DFT results

formula  symmetry  system  functional  remark  result  lab value
cubic Li$_3$Bi  -  under uniaxial strain of -2.25% in the [111] direction, other dimensions fixed  DFT-PBEsol  -  direction-averaged hole mass m$_h$ (harmonic mean) 0.186 m_0; energy relative to the unstrained structure 3.097 meV atom⁻¹; uniaxial stress (tension positive) -2.175 GPa  -
CuAu-ordered Ga$_2$SbAs  -  -  DFT (LDA)  -  shear modulus (VRH average) 36.66 GPa; isotropic Young's modulus in the Voigt–Reuss–Hill (VRH) scheme 92.47 GPa; second-order elastic constant C$_{11}$ 118.8 GPa; second-order elastic constant C$_{12}$ 27.75 GPa; second-order elastic constant C$_{13}$ 47.07 GPa; second-order elastic constant C$_{33}$ 99.17 GPa  -
HfTiSi$_4$  F222  -  DFT-PBE  -  ΔE$_f$ -0.51 eV per atom  -
Ti$_4$Cr$_2$AlSn  R$\bar{3}$m  -  optB86b-vdW  -  ΔE$_f$ -0.17 eV per atom  -
Ti2NbCo9  Cmmm  +1.2% uniaxial strain along [100]  DFT-r2SCAN  -  mean atomic volume 11.4 A^3/atom  -
Mg$_4$Zn$_3$O$_7$  Imm2  -  DFT-PBE  -  ΔE$_f$ -2.12 eV per atom  -
In$_2$Ga$_5$As$_2$Sb$_5$  Cm  under biaxial strain of +1% in the (100) plane, other dimensions fixed  DFT-PBEsol  -  ⟨d$_{NN}$⟩ 2.598 angstrom; minimum first-shell coordination distance d$_{min}$ of Ga 2.490 angstrom; longest Ga bond length in the first coordination shell 2.690 angstrom  -
HgCdSe2  P3m1  -  PET-OMat-S (machine-learned potential)  -  softest optical mode frequency at q = 0 (negative if unstable) 28.47 cm⁻¹  -
SiC  P$\bar{6}$m2  under uniaxial strain of +2% in the [1$\bar{1}$00] direction, other dimensions fixed  r2SCAN+rVV10  without LO-TO splitting  highest phonon wavenumber at q = 0 (without LO–TO splitting) 988 cm⁻¹  unstrained SiC (3C (zinc blende), F-43m): highest zone-centre phonon = 797.5 cm⁻¹ (292 K, FTIR reflectance)
Ba$_2$MnSnO$_6$  P$\bar{3}$m1  -  RPBE  -  largest on-site spin moment 2.759 μB  -
fct CoPt  -  -  EAM (force field)  -  mean atomic volume 12.9 A^3/atom  volume = 13.34 Å³/atom (diffraction)
AlN  Fm-3m  -2% biaxial strain in the (111) plane  HSE06@PBE  -  theoretical smallest direct gap 7.563 eV  AlN (F-43m): smallest direct gap = 5.93 eV (film, spectroscopic ellipsometry)
Ti2HfCN2  P3m1  -  DFT-PBEsol  -  mean atomic volume 10.3 A^3/atom  -
MoO$_2$  P4$_2$nm  using the MnO$_2$ cell parameters  PBEsol+U  -  DOS within ~0.4 eV of E$_F$ 0.583 states/eV per atom  -
MnTe  P63/mmc  +1.2% biaxial strain in the (0001) plane  DFT-PBEsol  -  cell parameter a 4.020 angstrom; unit-cell parameter c 6.131 angstrom; density ρ 7.065 g/cm³; ⟨d$_{NN}$⟩ 2.781 angstrom; minimum first-shell coordination distance d$_{min}$ of Mn 2.781 angstrom; longest Mn bond length in the first coordination shell 3.066 angstrom  unstrained MnTe (P63/mmc): a = 4.116, c = 6.661 Å (polycrystal, 4 K, neutron powder diffraction); unstrained MnTe (hexagonal, P63/mmc): density = 6 g/cm³ (298 K)
NaNO2  Imm2  +4.5% shear strain between [001] and [100]  DFT-PBEsol  -  energy relative to the unstrained structure 0.418 meV atom⁻¹; shear stress τ 0.218 GPa  -
Na$_2$NiC$_2$O$_6$  R$\bar{3}$  -  PBE+U  -  magnetic moment per atom 0.00 μ_B/atom  -
Sc2Ni2SnTe  R3m  at 3 GPa  mBJ  -  theoretical band-gap energy 0.24 eV  -
Cd2ZnTe3  Imm2  -1% biaxial strain in the (010) plane  HSE06@PBE  -  theoretical band-gap energy 1.59 eV  -
ScB$_7$N$_8$  Cmm2  -  PBE+D3(BJ)  -  CBM effective mass 0.62 m_0  -
W2Mo2Se7Te  P3m1  -  PET-MAD-S 1.6+D3(BJ) (machine-learned potential)  -  incompressibility 41 GPa  -
PbLaNi$_2$S$_6$  Fm$\bar{3}$m  -  DFT-PBEsol  -  DOS within ~0.2 eV of E$_F$ 0.664 states/eV per atom  -
cubic SrTiO$_3$  -  -  DFT (LDA)  -  theoretical band-gap energy 1.79 eV  band gap = 3.31 eV (powder, diffuse reflectance)
chalcopyrite ZnSiP$_2$  I$\bar{4}$2d  -  DFT-PBE  -  mean atomic volume 19.3 A^3/atom  -
Li$_7$TaO$_6$  R3  ε_[0001] = +1.5%, uniaxial  PET-MAD-S 1.6 (machine-learned potential)  -  mean atomic volume 9.2 A^3/atom  -
TiNbRuAl  F$\bar{4}$3m  at a pressure of 10 GPa  DFT-PBEsol  -  DOS within ~0.2 eV of E$_F$ 1.162 states/eV per atom; average v$_F$ 2.672 10⁵ m/s  -
GeSi$_5$  P3m1  -  GFN1-xTB (tight binding)  -  shear modulus (VRH average) 44.38 GPa; isotropic Young's modulus in the Voigt–Reuss–Hill (VRH) scheme 113.0 GPa; second-order elastic constant C$_{11}$ 149.2 GPa; second-order elastic constant C$_{12}$ 53.87 GPa; second-order elastic constant C$_{13}$ 46.14 GPa; second-order elastic constant C$_{33}$ 156.5 GPa  -
Al$_2$AsSb  P$\bar{4}$m2  -  DFT-PBEsol  doubtful  static dielectric constant 13.2  -
LaO  Fm$\bar{3}$m  using the CeO cell parameters  DFT-r2SCAN  -  incompressibility 209 GPa  -
TaNbCSi  R3m  -  PET-OMat-S (machine-learned potential)  -  incompressibility 186 GPa  -
InAlN$_2$  Pmn2$_1$  -  MACE-MPA-0 (machine-learned potential)  -  mean atomic volume 13.0 A^3/atom  -
Sr2ZrRuO6  I4/m  +1.6% uniaxial strain along [001]  DFT-PBE  -  DOS within ~0.2 eV of E$_F$ 0.261 states/eV per atom; spin polarization near E$_F$ -97.70 %; largest on-site spin moment 1.335 μB  -